Computed values

1. Rb3LaF6 (P2_1/c): r²SCAN volume 22.3 Å3/atom
2. CdZrF6 (R-3): r²SCAN volume 17.3 Å3/atom
3. RbAlP2O6F2 (P-3m1): r²SCAN volume 14.2 Å3/atom
4. BaMo3P3 (P6_3/m): PBE volume 21.6 Å3/atom
5. RbNaAl2GeSi (P4/nmm): r²SCAN volume 24.2 Å3/atom
6. Sc3Mg2Hf2Al13 (P4/mmm): r²SCAN volume 17.5 Å3/atom
7. cubic CsPbF3 (Pm-3m): r²SCAN volume 22.6 Å3/atom; vs measured: volume = 21.77 Å³/atom (diffraction)
8. KNaSc2O4 (R-3m): r²SCAN volume 12.6 Å3/atom
9. CsSi3P3 (P2/m): r²SCAN+rVV10 volume 26.4 Å3/atom
10. KSi3P3 (Cmc2_1), spin polarisation off: r²SCAN+rVV10 volume 23.5 Å3/atom
11. KAs4O6Cl (P6/mmm): r²SCAN+rVV10 volume 17.3 Å3/atom; vs measured: volume = 17.68 Å³/atom (diffraction)
12. BaLa2O2F4 (P-3m1): r²SCAN+rVV10 volume 16.9 Å3/atom